Computed values

DFT-LDA run on Ba2MgCl4I2 in I4/mmm finished: conduction-band effective mass = 0.41 m0
DFT-LDA run on ice VIII (H2O) in I41/amd finished: E − E(C2221) = 24.15 meV per atom
r2SCAN+rVV10 run on Mo2S3Se, sheet finished: E_vac − E_VBM = 6.0 eV
PET-OMat-S (machine-learned potential) run on InBPAs in Pmm2 (remark: without LO-TO splitting) finished: highest Γ-point phonon frequency = 579 cm-1
GGA-PBEsol run on HfZr2N3 in I4/mmm, uniaxial [001] strain of -0.8% finished: average Poisson strain = 0.133 %
DFT-LDA run on SnSiO4 in Cmmm, +1% uniaxial strain along [100] finished: elastic strain energy = 1.237 meV per atom, uniaxial tensile stress (negative in compression) = 4.236 GPa
HSE06@PBE run on CdZn3S4 in P3m1, (10-10)-plane biaxial strain: -0.75% finished: computed minimum direct band gap = 2.543 eV [observed: Cd0.25Zn0.75S (alloy, P63mc): band gap 3.2 eV (film, optical absorption)]
r²SCAN run on orthorhombic Cu2GeSe3, (001)-plane biaxial strain: +1% finished: DOS near EF (about ±0.2 eV) = 0.138 states/eV per atom
HSE run on zinc-blende AlP in F-43m finished: computed bandgap energy = 2.4 eV [observed: band gap 2.45 eV (300 K, indirect absorption edge)]
GGA-PBEsol run on Sr2ZrHfS6 in P-3m1, at 4.5 GPa finished: average volume per atom = 22 A^3/atom
GGA-PBEsol run on IrCo3 in R-3m finished: orientation-averaged ρλ product = 5.243 10⁻¹⁶ Ω m², basal-plane ρλ = 4.889 10⁻¹⁶ Ω m², ρλ product along [001] = 6.131 10⁻¹⁶ Ω m²
PBE0@PBE run on ferroelectric LiTaO3 in R3c, uniaxial [11-20] strain of +0.5% finished: computed minimum direct band gap = 6.330 eV [observed: unstrained LiTaO3 (R3c): smallest direct gap 4.9 eV (298 K)]
PET-OMat-S (machine-learned potential) run on SiGeO4 in P21/c, +2.25% biaxial strain in the (001) plane finished: average volume per atom = 9 A^3/atom
SevenNet-l3i5 (machine-learned potential) run on K2CuAsCl6 in Fm-3m finished: compression modulus = 32 GPa
MACE-MPA-0 (machine-learned potential) run on A15 Ta3Sn, (001)-plane biaxial strain: +1.2% finished: average volume per atom = 19 A^3/atom [observed: unstrained Ta3Sn (Pm-3n): volume 18.36 Å³/atom (diffraction)]
r²SCAN run on K2V5O10 in P1 finished: net magnetization = 0.1 μB/atom